{"compound": "BaNdV2O5", "space_group": "P4/mmm", "method": "PBEsol", "volume [Å³/atom]": 12.2}
{"compound": "Fe3CoPdCu", "space_group": "P3m1", "method": "PET-OMat-S (machine-learned potential)", "volume [Å³/atom]": 12.4}
{"compound": "TaNbMn2Ni4", "space_group": "P4/mmm", "system": "ε_[001] = +1%, uniaxial", "method": "MACE-MPA-0 (machine-learned potential)", "volume [Å³/atom]": 12.9}
{"compound": "Rb3NbO4", "space_group": "I-42m", "system": "under biaxial strain of +4.5% in the (100) plane", "method": "SevenNet-l3i5+D3(BJ) (machine-learned potential)", "volume [Å³/atom]": 24.9}
{"compound": "Hg2Mg5S4Se3", "space_group": "R3m", "system": "under biaxial strain of +1.5% in the (11-20) plane", "method": "PBEsol", "volume [Å³/atom]": 25.2}
{"compound": "MnFe4PdCo2", "space_group": "Pmmm", "method": "PBEsol", "volume [Å³/atom]": 11.6}
{"compound": "MoZn2Cu", "space_group": "I4/mmm", "method": "r2SCAN", "volume [Å³/atom]": 13.8}
{"compound": "In2Al4N5As", "space_group": "P3m1", "method": "vdW-DF3-opt2", "volume [Å³/atom]": 13.9}
{"compound": "Be2ZnSe3", "space_group": "Cc", "method": "PET-OMAD-S+D3(BJ) (machine-learned potential)", "volume [Å³/atom]": 17.9}
{"compound": "scandium tantalate", "space_group": "P1", "method": "r2SCAN", "volume [Å³/atom]": 11.8}
{"compound": "La2Pd2Al", "space_group": "Fdd2", "method": "PET-OMat-S (machine-learned potential)", "volume [Å³/atom]": 23.6}
{"compound": "molybdenum", "system": "ε_[001] = +2.4%, uniaxial", "experiment": "unstrained Mo (Im-3m): volume 15.59 Å³/atom (diffraction)", "method": "PET-MAD-S 1.6 (machine-learned potential)", "volume [Å³/atom]": 16.0}
{"compound": "Ag2MnGeS4", "space_group": "I-4", "system": "all spins aligned parallel", "method": "rVV10", "volume [Å³/atom]": 22.6}
{"compound": "Sc2V2AsP3O16", "space_group": "Cm", "system": "spin polarisation off", "method": "PBEsol", "volume [Å³/atom]": 11.2}
{"compound": "Na2Ge2Se5", "space_group": "P21/c", "experiment": "Na2Ge2Se5 (Pna21): volume 26.54 Å³/atom (293 K, diffraction)", "method": "r2SCAN+rVV10", "volume [Å³/atom]": 28.0}
{"compound": "Hf5TiC2N4", "space_group": "C2/m", "method": "r2SCAN", "volume [Å³/atom]": 11.5}
{"compound": "C10H4N2S2", "space_group": "P-1", "system": "+1% biaxial strain in the (010) plane", "experiment": "unstrained C10H4N2S2 (P-1): volume 12.78 Å³/atom (173 K, diffraction)", "method": "HSE06+D3", "volume [Å³/atom]": 13.1}
{"compound": "YScGaN3", "space_group": "Imm2", "method": "PET-OMAD-S+D3(BJ) (machine-learned potential)", "volume [Å³/atom]": 11.5}
{"compound": "krypton", "space_group": "Im-3m", "method": "HSE06+D3", "remark": "doubtful: two programs disagree under rVV10", "volume [Å³/atom]": 55.4}
{"compound": "Sc4SbTe4", "space_group": "C2/m", "system": "ε_[001] = -2%, uniaxial", "method": "HISS", "volume [Å³/atom]": 27.4}
{"compound": "AgBGeS4", "space_group": "I-4", "method": "r2SCAN", "volume [Å³/atom]": 20.0}
{"compound": "Tl4Bi3Sb", "space_group": "I4/mmm", "method": "PBEsol", "volume [Å³/atom]": 29.6}
{"compound": "Ti4NiCu3", "space_group": "Pmm2", "method": "PBEsol", "volume [Å³/atom]": 13.6}
{"compound": "Mn2PtIn", "space_group": "F-43m", "method": "SOGGA", "volume [Å³/atom]": 15.2}
{"compound": "Au4Ag2In3", "space_group": "C2/m", "method": "TM", "remark": "doubtful: it relaxed to a cell whose proportions differ from the given one's by over 8%", "volume [Å³/atom]": 18.8}
{"compound": "high quartz (silica)", "system": "ε_[0001] = -1.2%, uniaxial", "experiment": "unstrained SiO2 (P6222): volume 13.23 Å³/atom (diffraction)", "method": "MACE-MPA-0 (machine-learned potential)", "volume [Å³/atom]": 14.0}
{"compound": "RbAuSe", "space_group": "Cmcm", "system": "under biaxial strain of -2% in the (001) plane", "experiment": "unstrained RbAuSe (Cmcm): volume 31.76 Å³/atom (diffraction)", "method": "PET-OMAD-S+D3(BJ) (machine-learned potential)", "volume [Å³/atom]": 27.9}
{"compound": "MgCdCl2", "space_group": "P63/mmc", "method": "r2SCAN+rVV10", "volume [Å³/atom]": 26.7}
{"compound": "Li2InBiCl6", "space_group": "R-3", "method": "HSE06", "volume [Å³/atom]": 29.4}
{"compound": "KIrS2", "space_group": "P-3m1", "method": "GAM", "volume [Å³/atom]": 20.7}
{"compound": "C16H20S2", "space_group": "P-1", "system": "P = 4 GPa", "method": "r2SCAN+D3(BJ)", "volume [Å³/atom]": 7.6}
{"compound": "MnP-type palladium monogermanide", "system": "P = 7.5 GPa", "experiment": "PdGe (Pnma) at ambient pressure: volume 15.75 Å³/atom (diffraction)", "method": "optPBE-vdW", "volume [Å³/atom]": 15.9}